r2SCAN predicts that CdAlBiSe (space group R3m) has an elastic constant C<sub>44</sub> of 17.80 GPa, a VRH Poisson's ratio of 0.305, a polycrystalline P-wave velocity of 3.579 km/s, a polycrystalline transverse sound velocity of 1.894 km/s and a Debye temperature from elastic wave velocities of 201.9 K.

r2SCAN predicts that MgAl<sub>2</sub>SeS<sub>2</sub>Te (space group P1) has a heat of formation of -1.16 eV per atom.

MACE-MPA-0 (machine-learned potential) gives In4BAs2PSb2 (space group Cm) (-1.6% biaxial strain in the (001) plane) (remark: without LO-TO splitting) a top zone-centre optical mode of 451 cm^-1.

r2SCAN predicts that AgBC4N4 (space group P-43m) has a lowest ω<sub>opt</sub>(Γ) (< 0 if imaginary) of 38.29 cm^-1, a relative permittivity ε<sub>r</sub> (electronic contribution, averaged over directions) of 2.436, a static refractive index n(0) averaged over directions of 1.561 and a Δn (n<sub>e</sub> − n<sub>o</sub>) of 0.000.

r2SCAN gives BaCa2SrTaNbO9 (space group P3m1) (remark: doubtful: the cell and its end members may not have kept one structure) an energy of mixing ΔE<sub>mix</sub> (reference states: Ba<sub>3</sub>SrTaNbO<sub>9</sub> and Ca<sub>3</sub>SrTaNbO<sub>9</sub>, both in space group P3m1) of 9.017 meV/atom.

r2SCAN+D3(BJ) predicts that SrThF6 (space group Fm-3m) has a volume per atom of 25.1 Å3/atom.

MN15 predicts that Pb<sub>2</sub>SnSe<sub>3</sub> (space group Immm) has a theoretical electronic band gap of 1.42 eV. When Pb2SnSe3 (alloy, Fm-3m) is measured, the band gap is 0.1 eV (film, doped, 2 K, infrared Landau-level magneto-spectroscopy).

mTASK predicts that LiSc<sub>2</sub>NbO<sub>6</sub> (space group R3) has a theoretical E<sub>g</sub>^dir of 5.168 eV.

HSE06 gives CaYAg2Ga4 (space group Amm2) a theoretical electronic band gap of 0.00 eV.

SCAN gives BaZnGe (space group P-6m2) a heat of formation of -0.55 eV per atom.

MACE-MPA-0 (machine-learned potential) predicts that TaMoAu2 (space group Pmmm) has a volume per atom of 17.0 Å3/atom.

PBEsol gives Sn<sub>3</sub>Si<sub>2</sub>Ge<sub>2</sub>C<sub>3</sub> (space group Cm) (remark: doubtful) an energy of mixing ΔE<sub>mix</sub> (reference states: Sn<sub>3</sub>Si<sub>4</sub>C<sub>3</sub> and Sn<sub>3</sub>Ge<sub>4</sub>C<sub>3</sub>, both in space group Cm) of 21.10 meV/atom.

r2SCAN gives BaLiSn (space group P6<sub>3</sub>/mmc) (remark: doubtful: it relaxed to a cell whose proportions differ from the given one's by over 8%) a heat of formation of -0.54 eV per atom.

r2SCAN+SOC gives Rb4SiCN4 (space group C2/m) (remark: doubtful: it includes the strain energy of another functional's geometry) a heat of formation of -0.37 eV per atom.

HSE06 gives Nb<sub>5</sub>Ag (space group Cmmm) (using the Nb<sub>5</sub>Cu cell parameters) a lowest ω<sub>opt</sub>(Γ) (< 0 if imaginary) of 111.3 cm^-1.

DD-r2SCANH gives rock-salt ZnO (space group Fm-3m) (-0.75% uniaxial strain along [001]) a theoretical E<sub>g</sub>^dir of 4.456 eV. In experiments on unstrained ZnO (P63mc), the band gap is 3.2 eV (300 K).